With PET-OMAD-S (machine-learned potential), we obtain for tetragonal Ni2B (space group No. 140) (uniaxial strain ε = +1.2% along [001]) a mean atomic volume of 8.5 Å^3/atom. As measured, unstrained Ni2B (I4/mcm) has a volume of 8.82 Å³/atom (diffraction). Calculations on monoclinic Se (space group No. 12) with PET-OMat-S+D3(BJ) (machine-learned potential) yield a mean atomic volume of 27.3 Å^3/atom. Experiment gives Se (P21/c) a volume of 30.13 Å³/atom (diffraction). Calculations on trigonal IrTlTe2 (space group No. 164) with r2SCAN meta-GGA yield a mean atomic volume of 27.9 Å^3/atom. Calculations on tetragonal ordered Ge0.5Sn0.5PbC (space group No. 119) with PET-OMat-S (machine-learned potential) yield a mean atomic volume of 22.6 Å^3/atom. With r2SCAN meta-GGA, we obtain for tetragonal CuY2Ca (space group No. 123) a mean atomic volume of 29.2 Å^3/atom. With DFT-LDA, we obtain for RbZnSb (space group F-43m) a mean atomic volume of 28.5 Å^3/atom. With Hartree-Fock, we obtain for tetragonal Al2MgSe4 (space group No. 82) a mean atomic volume of 27.4 Å^3/atom. With r²SCAN+SOC, we obtain for tetragonal ordered PbS0.5Se0.25Te0.25 (space group No. 99) (uniaxial strain ε = +3% along [100]) a mean atomic volume of 30.2 Å^3/atom.